NiSn₂ in I4/mcm, tetragonal was studied in HSE12s, where its mean atomic volume equals 19 Å^3/atom. Within hybrid DFT (HSE06), Rb2NaInBr4 in P2/m is found to have a mean atomic volume of 37 Å^3/atom. ZrVAg in P4/nmm, tetragonal (under 2.5 GPa pressure) was studied in SevenNet-0 (machine-learned potential), where its mean atomic volume equals 18 Å^3/atom. Zr₄Nb₃VW₄ in P2/m, monoclinic was studied in PET-OMAD-S (machine-learned potential), where its mean atomic volume equals 18 Å^3/atom. Ga₂AsSb in Cm, monoclinic ([100] axis strained uniaxially by -3%) was studied in DFT-LDA, where its mean atomic volume equals 24 Å^3/atom. Within DFT (r2SCAN), cubic NbCo₂Sn is found to have a mean atomic volume of 15 Å^3/atom. In experiments on it, the volume is 14.56 Å³/atom (diffraction). ZrZnSi in P-6m2 was studied in AM05, where its mean atomic volume equals 16 Å^3/atom. In3Ga2As4Sb in R3m (at 3 GPa) was studied in DFT (PBEsol), where its mean atomic volume equals 26 Å^3/atom.